At the optB86b-vdW level, Na<sub>6</sub>SiWO<sub>8</sub> [P2, monoclinic] (+1% biaxial strain in the (100) plane) shows a computed minimum vertical band gap of 3.062 eV.
At the DFT (PBEsol) level, AlInCu<sub>2</sub>O<sub>4</sub> [P-3m1, trigonal] shows a cell parameter a of 3.061 angstrom, a c lattice constant of 11.52 angstrom, a theoretical density of 5.915 g/cm3 and an average nearest-neighbor distance of 1.891 angstrom.
At the DFT (PBE) level, YFeSi [P4/nmm] (remark: doubtful: it includes the strain energy of another functional's geometry) shows a ΔE<sub>f</sub> of -0.62 eV per atom.
According to PBEsol+D3, ordered GaTe<sub>0.125</sub>Se<sub>0.875</sub> [P3m1, trigonal] (-0.8% biaxial strain in the (0001) plane) has a CBM effective mass of 0.10 m_0.
At the DFT (PBEsol) level, Al<sub>3</sub>InP<sub>2</sub>As<sub>2</sub> [Pmm2, orthorhombic] (remark: without LO-TO splitting) shows a highest phonon wavenumber at q = 0 (without LO–TO splitting) of 426 cm⁻¹.
According to r2SCAN meta-GGA, Pt<sub>3</sub>PdGe<sub>4</sub> [Pm, monoclinic] (on the lattice of Ni3PdGe4) has an average DOS within approximately ±0.2 eV of the Fermi level of 0.226 states/eV per atom.
At the r2SCAN meta-GGA level, a 2D slab of Fe<sub>2</sub>SbPSe<sub>6</sub> (remark: doubtful) shows a valence band maximum below the vacuum level of 4.53 eV.
According to PBE+D3(BJ), ordered SnS<sub>0.5</sub>Se<sub>1.5</sub> [P-3m1, trigonal] has a volume per atom of 24.8 Å³/atom.
At the AM05 level, CdMnO2 [R-3m] (-1.2% biaxial strain in the (0001) plane) shows an average Fermi velocity of 2.399 10⁵ m/s and a maximum site-projected spin moment of 4.094 Bohr magnetons.
According to DFT (PBEsol), FeMgSrH<sub>6</sub> [F-43m, cubic] (on the lattice of CaMgFeH6) has a static dielectric constant κ of 14.2.
At the MACE-MPA-0 (machine-learned potential) level, TaRuCuCo [Pmmm] (at 7.5 GPa) shows a volume per atom of 13.0 Å³/atom.
According to CHGNet 0.3.0 (machine-learned potential), LiBiHf2O6 [I-42m] has a volume per atom of 13.2 Å³/atom.
At the PET-OMAD-S (machine-learned potential) level, Sc<sub>2</sub>BAlN<sub>4</sub> [P4/mmm, tetragonal] shows a G<sub>Hill</sub> of 150.5 GPa, an isotropic Young's modulus in the Voigt–Reuss–Hill (VRH) scheme of 358.4 GPa, a stiffness matrix element C11 of 415.1 GPa, a stiffness matrix element C12 of 16.94 GPa, a stiffness matrix element C13 of 127.9 GPa and a stiffness matrix element C33 of 370.0 GPa.
At the DFT (PBE) level, BiFeO3 [R3m] shows a volume per atom of 13.3 Å³/atom. In the lab, BiFeO3 (R3c) shows a volume of 12.46 Å³/atom (298 K, diffraction).
At the PBE+D3(BJ) level, PbSnO<sub>2</sub> [P4mm, tetragonal] (-4.5% biaxial strain in the (001) plane, other dimensions held) (remark: without LO-TO splitting) shows a highest phonon wavenumber at q = 0 (without LO–TO splitting) of 514 cm⁻¹.
According to MEAM (force field), MnFeCo [I4mm] has a softest optical mode frequency at q = 0 (negative if unstable) of 141.7 cm⁻¹.
At the r2SCAN meta-GGA level, VInSrO<sub>4</sub> [I4mm, tetragonal] (at 2.5 GPa) shows a computed electronic band gap of 0.00 eV.
According to SevenNet-0+D3(BJ) (machine-learned potential), LaBiAl2O6 [I-42m] has a ΔE<sub>f</sub> of -2.83 eV per atom.
At the PET-MAD-S 1.6 (machine-learned potential) level, AlW<sub>4</sub>Nb<sub>2</sub>Ta [P4/mmm, tetragonal] (+1.2% biaxial strain in the (110) plane) shows a volume per atom of 16.7 Å³/atom.
According to DFT (PBEsol), W<sub>2</sub>GaCuO<sub>8</sub> [P2, monoclinic] has a computed electronic band gap of 0.61 eV.
At the DFT (PBEsol) level, defect chalcopyrite Al<sub>2</sub>HgSe<sub>4</sub> [I-4, tetragonal] (at 2 GPa) shows a CBM effective mass of 0.16 m_0.
According to DFT (PBEsol), perovskite barium zirconium sulfide [Pnma, orthorhombic] (+3% biaxial strain in the (100) plane) has a volume per atom of 24.2 Å³/atom.
According to DFT (PBEsol), AlRuAuNi [Pmmm, orthorhombic] (at 9 GPa) has a volume per atom of 12.9 Å³/atom.
According to PBE+D3(BJ), Rb5PBr2 [P4/mmm] has a ΔE<sub>f</sub> of -0.91 eV per atom.
At the revTPSS level, Lu2GaBiO6 [P-6m2] shows a CBM effective mass of 0.55 m_0.
At the DFT (PBEsol) level, Sn<sub>2</sub>ScKO<sub>6</sub> [Amm2, orthorhombic] shows a CBM effective mass of 0.23 m_0.
At the DFT (PBE) level, a 2D slab of Pt<sub>2</sub>Hf<sub>2</sub>Se<sub>3</sub>S<sub>5</sub> (+1.5% biaxial strain in its plane) shows a valence band maximum below the vacuum level of 5.77 eV.
According to HSE06 hybrid DFT, 1T-hafnium diselenide has a computed minimum vertical band gap of 2.219 eV. In experiments on it, the smallest direct gap is 2.02 eV (1T, reflectivity).
At the DFT-LDA level, MoTaS<sub>4</sub> [P-6m2, hexagonal] shows a volume per atom of 17.6 Å³/atom.
According to DFT (PBE), ZrWS<sub>2</sub>Se<sub>2</sub> [P3m1, trigonal] has a computed electronic band gap of 0.00 eV.
According to DFT (PBEsol), Pd<sub>2</sub>GeAl [C222, orthorhombic] has a volume per atom of 15.1 Å³/atom.
According to HSE06@PBE, ordered Hf<sub>0.5</sub>Zr<sub>0.5</sub>S<sub>2</sub> [P-4m2, tetragonal] has a computed minimum vertical band gap of 1.869 eV.